Computed values

formula; space group; case; measured; method; remark; result
Zr₂AlN MAX phase; -; (0001) biaxial strain, ε = +1.6%; -; PBE; -; atomic volume 17 Å^3/atom
Cs1 F3 Ti1; Pm-3m; -; -; PBEsol; -; "a-axis lattice constant 4.265 angstrom; ρ_calc 5.089 g/cc; average nearest-neighbour interatomic distance 2.309 angstrom"
AlGa3O6; R3; -1.5% biaxial strain in the (0001) plane; -; PBEsol; -; reciprocal of the direction-averaged inverse hole effective mass 1.384 m0
N2 W1; Fd-3m; +4.5% uniaxial strain parallel to [001]; -; PET-MAD-S 1.6 (machine-learned potential); -; "energy difference ΔE with respect to the unstrained lattice 6.833 meV/atom; tension-positive uniaxial stress 1.945 GPa"
spinel Sn₃N₄; -; -; Vickers hardness = 11 GPa (γ, spinel); PBE; doubtful; "Vickers hardness H_V from an empirical formula 12.26 GPa; speed of sound (longitudinal, polycrystalline) 5.983 km s⁻¹; S-wave velocity of the polycrystalline material 3.423 km s⁻¹; Θ_D (elastic) 468.6 K"
Al1 Ga1 In2 O6; P-6m2; (0001) biaxial strain, ε = +3.6%; -; PBE+D3(BJ); -; atomic volume 12 Å^3/atom
B1 AgBr; -; (111) biaxial strain, ε = +1%; unstrained AgBr (Fm-3m): volume = 24.07 Å³/atom (diffraction); r2SCAN; -; atomic volume 24 Å^3/atom
CdSnO2; P4mm; at 0.5 GPa; -; r2SCAN+D3(BJ); -; min. optical phonon freq. at Γ (imag. as negative) 115.4 cm-1
Fe1 Pt1; Pm-3m; -; Fe1 Pt1 (CuAuI type, P4/mmm): ordered moment = 2.8 μB (for Fe, 300 K, ordered, moment parallel to c, neutron diffraction); MS2; not the ground state; "N(E) within ~0.2 eV of E_F 0.930 states/eV per atom; avg. Fermi velocity v_F 3.964 10⁵ m/s; spin polarization near E_F -71.89 %; highest spin moment of any atom 3.048 μB"
ordered GeS₁.₂₅Te₀.₇₅; Cm; lattice parameters set to Sn₄S₅Te₃ values; -; PBE+SOC; -; N(E) within ~0.4 eV of E_F 0.316 states/eV per atom
Ag2 Al1 Co1; R-3m; -; -; EAM (force field); -; min. optical phonon freq. at Γ (imag. as negative) 60.49 cm-1
Br6 Ca1 Cs2 Sn1; P4/mmm; P = 0.5 GPa; -; MS2; -; theoretical band gap 1.3 eV
Os1 Se1 Te1; Pmn2₁; -; -; PBEsol; -; "polycrystalline shear modulus in the Voigt-Reuss-Hill approximation 86.82 GPa; polycrystalline Young's modulus (Hill) 217.2 GPa; ν_H 0.251; speed of sound (longitudinal, polycrystalline) 4.934 km s⁻¹; S-wave velocity of the polycrystalline material 2.845 km s⁻¹"
N2 O1 Si1 Ti1; Cc; -; -; MACE-MPA-0+D3(BJ) (machine-learned potential); doubtful: it relaxed to a cell whose proportions differ from the given one's by over 8%; bulk modulus B_0 106 GPa
Hf1 O8 Ru2 Ti1; P4mm; -; -; PBEsol; -; E_form -2.1 eV/atom
Pb2FeNbO6; Pmm2; no spin; -; PBEsol; -; atomic volume 12 Å^3/atom
La1 Mg1 Mo1 O6 Rb1; F-43m; -; -; PET-OMat-S+D3(BJ) (machine-learned potential); without LO-TO splitting; highest-frequency Γ mode without LO–TO splitting 804 cm-1
B2 CoAl; Pm-3m; -; Young's modulus = 300 GPa; PBE; -; "N(E) within ~0.2 eV of E_F 0.430 states/eV per atom; polycrystalline shear modulus in the Voigt-Reuss-Hill approximation 110.6 GPa; polycrystalline Young's modulus (Hill) 275.0 GPa; elastic tensor component C11 279.8 GPa; elastic tensor component C12 128.6 GPa; elastic tensor component C44 142.6 GPa"
Mo; -; -; -; PBE; -; "N(E) within ~0.2 eV of E_F 0.638 states/eV per atom; avg. Fermi velocity v_F 7.686 10⁵ m/s"
InAl5As6; Cm; -; -; SevenNet-0 (machine-learned potential); -; atomic volume 24 Å^3/atom
La2ScAlO6; I4/m; +0.8% biaxial strain in the (001) plane; -; MACE-MPA-0 (machine-learned potential); -; "energy difference ΔE with respect to the unstrained lattice 1.422 meV/atom; mean in-plane stress σ_∥ (positive = tensile) 2.291 GPa"
Ag1 Cu1 Ir1 Mo1; P3m1; -; -; PBE; -; "N(E) within ~0.2 eV of E_F 0.488 states/eV per atom; avg. Fermi velocity v_F 5.683 10⁵ m/s; Drude plasma energy ħω_p averaged over directions 5.791 eV; free-carrier plasma energy in the ab plane 6.349 eV; direction-averaged ρλ 10.23 10⁻¹⁶ Ω m²; bulk resistivity × MFP, basal plane 8.554 10⁻¹⁶ Ω m²"
S1 Se3 Sn2 Zn2; Pm; P = 2 GPa; -; LDA; -; reciprocal of the direction-averaged inverse hole effective mass 0.705 m0
Ag3 Cu1 In8; C222; -; -; PET-OMat-S (machine-learned potential); "doubtful: it relaxed to a cell whose proportions differ from the given one's by over 8%; without LO-TO splitting"; highest-frequency Γ mode without LO–TO splitting 151 cm-1